| Compound | Symmetry | System | Theory | Remark | Result | measured |
|---|---|---|---|---|---|---|
| hafnium disulphide | Pca2₁, no. 29 | - | r2SCAN | - | density 6.840 g/cm³; mean distance to the nearest neighbour 2.519 Å; lattice constant a 6.356 Å; lattice constant b 6.038 Å; lattice constant c 6.138 Å; mean distance from the S site to its first shell of neighbours 2.605 Å | HfS2 (hexagonal, P-3m1): density 6.03 g/cm³ (theoretical density) |
| Hf2ZrNi4P4 | I-42m | - | HSE06 | - | density of states within about 0.4 eV of the Fermi level 0.212 states/eV per atom | - |
| D022 Pd₃Nb | - | at 8 gigapascals | r2SCAN | - | lattice constant a 3.862 Å; lattice constant c 7.937 Å; density 11.56 g/cm³; mean distance to the nearest neighbour 2.731 Å; shortest distance from Pd to its first shell of neighbours 2.731 Å; longest distance from Pd to its first shell of neighbours 2.769 Å | Pd3Nb (I4/mmm) at ambient pressure: a = 3.895, c = 7.913 Å (diffraction) |
| PtHfO₄ | Cmmm, no. 65 | - | HSE06 | - | theoretical smallest direct gap 2.224 eV | - |
| double perovskite BiLuBa₂O₆ | - | - | HSE06 | - | theoretical smallest direct gap 3.599 eV; energy relative to the R-3 structure 5.01 meV/atom | - |
| Cu₃AlCo₃ | Imm2, no. 44 | - | v2-sregTM | - | theoretical band gap 0.0 eV | - |
| Mn3Ga | P63/mmc | - | HSE06 | - | density of states within about 0.2 eV of the Fermi level 0.396 states/eV per atom; spin polarisation near the Fermi level -46.64 %; largest spin moment on one atom 3.321 μB | Mn3Ga (I4/mmm): ordered moment 2 μB (powder, for Mn, neutron diffraction) |
| MgZnLa2In2 | Immm | - | PET-MAD-S 1.6 (machine-learned potential) | - | bulk modulus 53 GPa | - |
| Pb₈AgCuAu₂Ni₄ | C2/m, no. 12 | - | r2SCAN+SOC | - | density of states within about 0.4 eV of the Fermi level 0.550 states/eV per atom | - |
| Pb3Sn3Se2Te4 | C2/m | - | TM | doubtful: it includes the strain energy of another functional's geometry | formation energy -0.4 eV per atom | - |
| Ni₃Ti | P6₃/mmc, no. 194 | - | OFR2 | doubtful: it includes the strain energy of another functional's geometry | energy relative to the I4/mmm structure -48.85 meV/atom | - |
| K2Ti4O9 | C2/m | -1.2% uniaxial strain along [010] | HSE06 | doubtful | hole mass (harmonic mean over directions) 5.145 m_e | - |
| high-pressure clinoenstatite (magnesium metasilicate) | - | +1% isotropic strain within the (100) plane | mBEEF | - | onset of strong absorption (10 per μm) 7.532 eV; reflectance at 589 nm 5.788 %; refractive index at 589 nm 1.634; extinction coefficient at 589 nm 0.000; refractive index at 193 nm 1.841; extinction coefficient at 193 nm 0.027 | unstrained MgSiO3 (clinoenstatite, P21/c): refractive index 1.654 (at 589 nm) |
| SrS3 | P-421m | - | B1WC | - | theoretical band gap 2.6 eV | - |
| Fe₄Ni₃ | I4/mmm, no. 139 | - | GAM | - | net magnetic moment 1.9 μB per atom | - |
| RuCrP | Pnma, no. 62 | +2.4% isotropic strain within the (001) plane | HLE16 | - | theoretical band gap 0.0 eV | - |
| YCu2O4 | I41/a | +3% biaxial strain in the (001) plane | r2SCAN | - | volume 11 Å³ per atom | - |
| Cu₈Ge | I4/mmm, no. 139 | +1% isotropic strain within the (001) plane | PET-MAD-S 1.6 (machine-learned potential) | - | volume 12 Å³ per atom | - |
| Mg2Fe3Ga | R-3m | - | LDA | - | volume 13 Å³ per atom | - |
| GaZn₄Pt₂Si | P6̄m2, no. 187 | - | HSE06 | - | density of states within about 0.2 eV of the Fermi level 0.121 states/eV per atom | - |
| MgHfYAg | P4mm | - | HSE06 | - | density of states within about 0.2 eV of the Fermi level 0.789 states/eV per atom; mean Fermi velocity 3.694 10⁵ m/s | - |
| C₁₅H₇Cl₂N₄O₂ | P2₁/c, no. 14 | - | r2SCAN+D3(BJ) | - | shortest distance from O to its first shell of neighbours 1.233 Å; longest distance from O to its first shell of neighbours 1.236 Å | - |
| ordered Mg₀.₅Cd₀.₅Se | P3m1, no. 156 | - | LDA | - | formation energy -0.9 eV per atom | - |
| Al₂Ga₂N₃Sb | R3m, no. 160 | - | PBEsol | - | volume 14 Å³ per atom | - |
| V₃WC₂N₂ | P6̄m2, no. 187 | - | PET-OMat-S (machine-learned potential) | - | shear modulus (Hill average) 180.8 GPa; Young's modulus (Hill average) 454.5 GPa; elastic constant C11 520.4 GPa; elastic constant C12 154.0 GPa; elastic constant C13 208.1 GPa; elastic constant C33 655.6 GPa | - |
| Co₃Al₂ | R3̄m, no. 166 | - | PBEsol+DMFT | - | largest lasting moment of a d shell in the paramagnet 0.769 μB; largest instantaneous moment of a d shell 1.542 μB; mass enhancement of the quasiparticles 2.397 | - |
| Y₄Eu₄Ba | I4/mmm, no. 139 | - | PBEsol | without LO-TO splitting | highest zone-center phonon frequency 115 cm⁻¹ | - |
| Co₂ZrEr | Fm3̄m, no. 225 | -3% isotropic strain within the (110) plane | HSE06 | - | net magnetic moment 1.1 μB per atom | - |
| PdRhTi₆ | Pm3̄, no. 200 | - | MACE-MPA-0 (machine-learned potential) | without LO-TO splitting | highest zone-center phonon frequency 291 cm⁻¹ | - |
| silver gallate | Pna2₁, no. 33 | - | r2SCAN | - | median energy of the optical transitions 6.702 eV | - |
| C2H4As4 | Cc | - | TM | - | mean electron effective mass 0.74 electron masses | - |
| V₂Mo₃HfN₆ | P3m1, no. 156 | - | PBEsol | - | formation energy -1.0 eV per atom | - |